LiBa$_2$(BO$_3$)F$_2$ (space group P$\bar{4}$2$_1$m) by DFT-r2SCAN -> enthalpy of formation -3.2 eV per atom
KY(CO$_3$)F$_2$ (space group R3m) by DFT-r2SCAN -> enthalpy of formation -2.9 eV per atom
In$_3$Ga$_2$Cl$_7$ (space group R3) by optB86b-vdW -> enthalpy of formation -1.1 eV per atom
NaGaTeS (space group Ima2) by r2SCAN+rVV10 -> enthalpy of formation -0.9 eV per atom
RbLaS2 (space group R-3m) by DFT-r2SCAN -> enthalpy of formation -2.2 eV per atom
NaTaSeF$_4$ (space group Pm) by r2SCAN+rVV10 -> enthalpy of formation -2.8 eV per atom
Eu$_3$ErGa$_2$ (space group Pmc2$_1$) by DFT-r2SCAN -> enthalpy of formation -0.4 eV per atom
Ta$_2$Be$_2$Ge (space group P4/mbm) by DFT-r2SCAN -> enthalpy of formation -0.2 eV per atom
KBrCl$_4$ (space group I4/mcm) by r2SCAN+rVV10 -> enthalpy of formation -0.8 eV per atom
LiRh6Be3Si (space group P-6m2) by DFT-r2SCAN -> enthalpy of formation -0.3 eV per atom
AgTe (space group P2$_1$/c) by r2SCAN+rVV10 -> enthalpy of formation 0.0 eV per atom
NaAgY$_2$S$_4$ (space group P2/m) by DFT-r2SCAN -> enthalpy of formation -1.8 eV per atom
CdCl (cadmium monochloride) (space group Immm) by r2SCAN+rVV10 -> enthalpy of formation -1.0 eV per atom
Sr2AuSb (space group Fm-3m) by DFT-HSE06 -> enthalpy of formation -1.0 eV per atom
matlockite-type lanthanum oxychloride by r2SCAN+D4 -> enthalpy of formation -3.6 eV per atom; vs experiment: formation enthalpy -993.7 kJ/mol (powder, 298 K)
PbB$_2$O$_4$ (lead metaborate) (space group R$\bar{3}$) by DFT-r2SCAN -> enthalpy of formation -2.2 eV per atom; vs experiment: PbB2O4 (phase not stated): formation enthalpy -372 kcal/mol (298 K)
RbNbWO$_6$ (space group Imma) by DFT-r2SCAN -> enthalpy of formation -2.6 eV per atom
Ba$_3$Ir$_4$ (space group Immm) by DFT-r2SCAN -> enthalpy of formation -0.2 eV per atom
Ag$_2$CuAsS$_4$ (space group Pmn2$_1$) by DFT-r2SCAN -> enthalpy of formation -0.2 eV per atom
Rh$_3$Pb$_3$Sn$_4$ (space group Im$\bar{3}$m) by DFT-r2SCAN -> enthalpy of formation -0.3 eV per atom
Bi$_2$As (space group P$\bar{3}$m1) by vdW-DF3-opt2 -> enthalpy of formation 0.1 eV per atom
IrI₂Cl (space group P-1) by r2SCAN+rVV10 -> enthalpy of formation -0.4 eV per atom
NaLiTe (space group P6$_3$mc) by r2SCAN+rVV10 -> enthalpy of formation -1.1 eV per atom
Pd$_3$Be (space group Pnma) by DFT-r2SCAN -> enthalpy of formation -0.4 eV per atom